Calculations on Sr3ZnTa2O9 (P-3m1) with r2SCAN yield a density of 7.13 g/cm³, an energy above competing phases of -11 meV/atom and a cohesive energy of 6.32 eV/atom.
Calculations on CuMg3V16O36 (P1) with r²SCAN+U yield a density of 3.91 g/cm³ and an energy above competing phases of 69 meV/atom.
With r2SCAN, we obtain for V3GaO (Cmcm) a volume of 12.5 Å³/atom.
Calculations on NiNdSi2 (Cmcm, orthorhombic) with r2SCAN (remark: 4f moments left out) yield a net magnetic moment of 0.00 μB/atom.
With r²SCAN0, we obtain for Mg8Sc15InO32 (R-3m) a density of 3.74 g/cm³ and an energy above competing phases of 53 meV/atom.
With HSE06 with spin-orbit coupling where it matters, at 300 K, we obtain for CdAg2SiTe4 (I-4, tetragonal) (carriers: holes) a density-of-states mass of the holes in HSE06 of 0.68 mₑ.
Calculations on Bi2MgTe4 (R-3m) with r²SCAN+rVV10 yield a volume of 32.7 Å³/atom.
Calculations on the (0 0 1) NiSi3P4 surface (I-42m, tetragonal) with the study of adsorption in HSE06 (starting from r²SCAN's structures) yield an adsorption energy of CO by HSE06 of -1.13 eV.
With r2SCAN, we obtain for Rh3Sm2Ge (R-3m, rhombohedral) a shear modulus of 50 GPa and a Young's modulus of 134 GPa.
Calculations on CuRh2 (P-3m1, trigonal) with r²SCAN+D4 yield a formation energy of 0.05 eV/atom.
Calculations on BiSbTe3 (R3m) with rev-vdW-DF2 yield a density of 6.93 g/cm³ and an energy above competing phases of 7 meV/atom.
Calculations on Ti2Si (I4/mcm, tetragonal) with r2SCAN yield a mean energy of a set of vacancies of 3.18 eV.
With r2SCAN, we obtain for Al2MgO4 spinel (Fd-3m, cubic) a calculated least direct gap of 6.21 eV.
With an optimally tuned hybrid, we obtain for Ca2PN3 (Cmce, orthorhombic) a calculated band gap of 4.41 eV.
Calculations on WK2O4 (I4/mmm, tetragonal) with r2SCAN yield a density of 5.24 g/cm³, an energy above competing phases of 97 meV/atom and a cohesive energy of 5.28 eV/atom. As measured, WK2O4 (monoclinic, C2/m) has a density of 4.208 g/cm³.
With r2SCAN, we obtain for Ba3As2O8 (R-3m, rhombohedral) a hole self-trapping energy of 0.99 eV and a depth of the self-trapped hole's level of 2.82 eV.
With the study of a defect (r²SCAN, along one configuration coordinate), we obtain for beryllium at the boron position in CuBC4N4 (P-43m, cubic) a defect's Huang-Rhys factor of 12.6 and a room-temperature width of the acceptor's emission band of 0.48 eV.
Calculations on Nd2CaTe4 (I-42d, tetragonal) with r²SCAN+rVV10 yield a volume of 30.9 Å³/atom.
With r2SCAN, we obtain for SmAg4Cd2 (I4/mmm) a formation energy of -0.21 eV/atom.
Calculations on Hf4ScN4 (I4/m, tetragonal) with r2SCAN yield a surface energy of the lowest termination of the easiest face at the N-rich limit of 1.67 J/m² and a work function of the lowest termination of the easiest face at the N-rich limit of 2.78 eV.
With HSE06, we obtain for Zn2SiO4-III (Pnma, orthorhombic) a formation energy of -2.17 eV/atom. In experiments on Zn2SiO4 (R-3), the formation enthalpy is -1636.7 kJ/mol (298 K).
Calculations on Rh3Fe4Zn4MgO16 (C2/m, monoclinic) with HSE06 (remark: the magnetic order is undecided) yield a largest atomic moment of 4.04 μB, a magnetisation of 0.04 T and a lead of parallel spins over the best other order of -14 meV per magnetic atom.
With HSE06+D3, we obtain for Mg4Te3S (I-42m, tetragonal) a volume of 29.1 Å³/atom.
With r²SCAN+rVV10, we obtain for ScBiO4 (I41md, tetragonal) a density of 6.84 g/cm³, an energy above competing phases of 41 meV/atom and a cohesive energy of 5.18 eV/atom.
With r²SCAN, against HSE06's band edges, we obtain for arsenic at the oxygen position in wolframite-type TaScO4 a peak of the defect's emission of 2.48 eV and a defect's classical barrier to capture of 1.63 eV.
With r2SCAN, we obtain for Li3SbO4 (P2/c, monoclinic) a volume of 9.4 Å³/atom. In experiments on it, the volume is 9.49 Å³/atom (293 K, diffraction).
With PBEsol, we obtain for the (100) surface of Ti4GeSi3 (P21/m) a work function of 4.02 eV.
With r²SCAN, against HSE06's band edges, we obtain for interstitial Ga in Zn2Ti3O8 (P63mc) a defect's deepest level, from the nearer band edge of 0.65 eV.
Calculations on the (01-12) Tm2C3N6 surface (R-3c, rhombohedral) with r²SCAN+rVV10 (remark: 4f levels left out) yield an ionization energy of 6.33 eV.
With r2SCAN, we obtain for the (1 1 0) Cu2La3 surface (I4/mmm, tetragonal) a work function of 2.89 eV.
Calculations on PtNb8Se20 (C2/m) with r²SCAN+rVV10 yield a formation energy of -0.89 eV/atom.
With r2SCAN, we obtain for V2GaN (P63/mmc) (no spin) a density of 6.69 g/cm³, a cohesive energy of 5.10 eV/atom and a states at Fermi level of 0.756 per eV per atom.